{"formula": "Ni3Sn2Bi2", "sg": "Cm", "case": "at 9 GPa", "xc": "DFT (LDA)", "DOS within ~0.2 eV of EF [states/eV per atom]": 0.395}
{"formula": "MgTiO3 (magnesium titanium trioxide)", "sg": "I4/mcm", "xc": "MACE-MPA-0 (machine-learned potential)", "cell volume per atom [Å³ per atom]": 10.7, "measured": "MgTiO3 (R-3): volume 10.25 Å³/atom (diffraction)"}
{"formula": "hexagonal trisodium antimonide", "sg": "P63/mmc", "xc": "DFT-PBEsol", "remark": "without LO-TO splitting", "highest phonon wavenumber at q = 0 (without LO–TO splitting) [cm-1]": 200}
{"formula": "CsH (caesium hydride)", "sg": "Pm-3m", "xc": "DFT-PBE", "calculated Eg (direct) [eV]": 2.860, "measured": "CsH (Fm-3m): band gap 4.4 eV (at zero pressure)"}